First-principles data

formula	symmetry	system	theory	mean atomic volume [Å³ per atom]	observed
trigonal CrTiSi₃C₅	P3m1, no. 156	biaxially strained by -1% in the (0001) plane	DFT-PBEsol	10.8	-
rhombohedral In₃Al₂P₂As₃	R3m, no. 160	biaxially strained by +1% in the (0001) plane	PET-OMat-S+D3(BJ) (machine-learned potential)	25.3	-
Ti2AlN	P63/mmc	-	PET-MAD-S 1.6 (machine-learned potential)	13.2	-
hexagonal Au₅Ag	P6̄2m, no. 189	-	DFT-HSE06	17.6	-
Ge5SSe3Te	R3m	+0.5% biaxial strain in the (0001) plane	DFT-PBEsol	22.3	-
rhombohedral Ga₅P₄Sb	R3m, no. 160	pressurized to 3 GPa	SG4	20.7	-
scheelite-type BaMoO4	I41/a	-	DFT-r2SCAN	16.8	volume = 16.67 Å³/atom (298 K, diffraction)
tetragonal MgGeN₂	I4̄2d, no. 122	biaxially strained by -1.2% in the (110) plane	DFT-PBEsol	11.6	-
rhombohedral Ba₂HgO₃	R3̄m, no. 166	-	WC	22.2	-
CsRbMg2Cl6	Fm-3m	-	r2SCAN+D3(BJ)-ATM	25.3	-
Y2Ni2CSi2	C2/m	at 1.5 GPa	DFT-PBEsol	14.9	-
tetragonal Na₂HgSiSe₄	I4̄2m, no. 121	-	MACE-MPA-0 (machine-learned potential)	29.4	-
orthorhombic BaCaIrAgN	Imma, no. 74	-	DFT (LDA)	20.9	-
tetragonal Ti₂Pt₂SnSi	P4̄m2, no. 115	-	HSE12s	17.9	-
trigonal CaInGeH	P3m1, no. 156	-	DFT-r2SCAN	20.3	-
tetragonal AgLiHgSiTe₄	I4̄, no. 82	-	DFT-HSE06	31.0	-
cubic Ag₃Cd	Pm3̄m, no. 221	-	MS2	17.4	-
orthorhombic WMoO₄	Imm2, no. 44	-	DFT-PBEsol	16.9	-
tetragonal SiGe₇	P4̄m2, no. 115	-1% uniaxial strain parallel to [110]	DFT-PBEsol	22.3	-
rhombohedral ScInS₂	R3̄m, no. 166	-	DFT-r2SCAN	22.7	-
α-Sn	-	biaxially strained by +3% in the (001) plane	PET-MAD-S 1.6 (machine-learned potential)	36.6	unstrained Sn (Fd-3m): volume = 34.19 Å³/atom (diffraction)
rhombohedral Al₂NP	R3m, no. 160	pressurized to 5 GPa	SevenNet-l3i5 (machine-learned potential)	14.1	-
tetragonal HfZrSn	P4/nmm, no. 129	-	DFT-r2SCAN	22.7	-
orthorhombic Cu₂SiS₃	Imm2, no. 44	-	DFT-r2SCAN	17.4	-
Sn4SiGe3	Cm	-0.5% uniaxial strain along [001]	DFT-PBEsol	28.1	-
tetragonal BaGa₄Al₃	P4/mmm, no. 123	-	vdW-DF-C09	21.6	-
BaSrPdGa	R3m	at 2 GPa	PET-MAD-S 1.6 (machine-learned potential)	33.4	-
Sr2CAs2ClBr	Cm	-	DFT-PBEsol	28.4	-
tetragonal Be₂SSe	P4̄m2, no. 115	-0.8% uniaxial strain parallel to [110]	PBEsol+D3(BJ)	15.1	-
zinc-blende HgTe	-	pressurized to 4 GPa	DFT-PBEsol	31.9	HgTe (F-43m) at ambient pressure: volume = 34.01 Å³/atom (diffraction)
tetragonal LiCu₂BiS₄	I4̄2m, no. 121	biaxially strained by -1.5% in the (001) plane	r2SCAN+SOC	20.6	-
Cd2Mg3S2Te3	R3m	-1% biaxial strain in the (0001) plane	DFT-r2SCAN	29.6	-